At the HSE06+D3(BJ) level, AlGaTe$_3$ [P2$_1$/m] (remark: without LO-TO splitting) shows a top optical phonon of 316 cm⁻¹.

According to r²SCAN, AlGa$_2$P$_2$Sb [Cm] (ε$_{biax}$ = -2% in the (100) plane) has a lattice constant a of 13.39 Å, a lattice constant b of 3.938 Å, a lattice constant c of 5.572 Å, a density of 4.348 g/cm³, a mean distance to the nearest neighbour of 2.393 Å and a shortest distance from Sb to its first shell of neighbours of 2.559 Å.

According to r2SCAN+D3(BJ), AuSeO$_3$ [P$\bar{1}$] has a bulk modulus of 26 GPa.

According to PET-OMat-S (machine-learned potential), Ta$_4$CuAg$_2$ [Cmmm] has a lowest optical phonon at the zone centre (negative if imaginary) of 75.12 cm⁻¹.

According to WC, B1 CsF (+1.6% [001] uniaxial strain) has a volume of 26.9 Å³ per atom. In the lab, unstrained CsF (Fm-3m) shows a volume of 27.11 Å³/atom (diffraction).

At the GGA-PBEsol level, KAlSeS [C2] (remark: doubtful: the cell and its end members may not have kept one structure) shows an energy of mixing from KAlS2 and KAlSe2 in the C2 structure of 5.844 meV/atom.

According to PET-OMat-S (machine-learned potential), A15 Cr$_3$Si (under biaxial strain of -3.6% in the (001) plane, other dimensions fixed) has a lowest optical phonon at the zone centre (negative if imaginary) of 229.6 cm⁻¹.

According to OFR2, CrMn$_2$Ni [Fm$\bar{3}$m] (remark: doubtful) has a volume of 11.8 Å³ per atom.

At the rVV10 level, ZrAuBr$_6$ [P$\bar{1}$] shows an energy of formation of -1.14 eV per atom.

According to HSE, V2ZnN [R-3m] has a theoretical band gap of 0.00 eV.

According to r²SCAN, Cd$_2$Sc$_3$InO$_8$ [R$\bar{3}$m] (under biaxial strain of -3.6% in the (0001) plane, other dimensions fixed) has a lowest optical phonon at the zone centre (negative if imaginary) of 91.36 cm⁻¹, a mean electronic relative permittivity of 4.165, a long-wavelength refractive index (mean over directions) of 2.041 and a birefringence (extraordinary less ordinary index) of 0.039.

According to PET-OMAD-S+D3(BJ) (machine-learned potential), BeMg$_2$Zn$_2$Te$_5$ [R3m] (+1.2% [1$\bar{1}$00] uniaxial strain) has a volume of 27.8 Å³ per atom.

According to r²SCAN, Bi2Ge2O7 [C2/m] (at 12 GPa) has a lowest optical phonon at the zone centre (negative if imaginary) of 78.86 cm⁻¹, a mean electronic relative permittivity of 4.844 and a long-wavelength refractive index (mean over directions) of 2.201.

At the HSE level, HfZrAu2Al2 [Amm2] shows a volume of 18.4 Å³ per atom.

According to LAK, WPtCd [P4/nmm] has a density of states within about 0.2 eV of the Fermi level of 0.415 states/eV per atom.

According to MACE-MPA-0 (machine-learned potential), MoZr$_2$TiN$_4$ [Cmmm] (remark: without LO-TO splitting) has a top optical phonon of 539 cm⁻¹.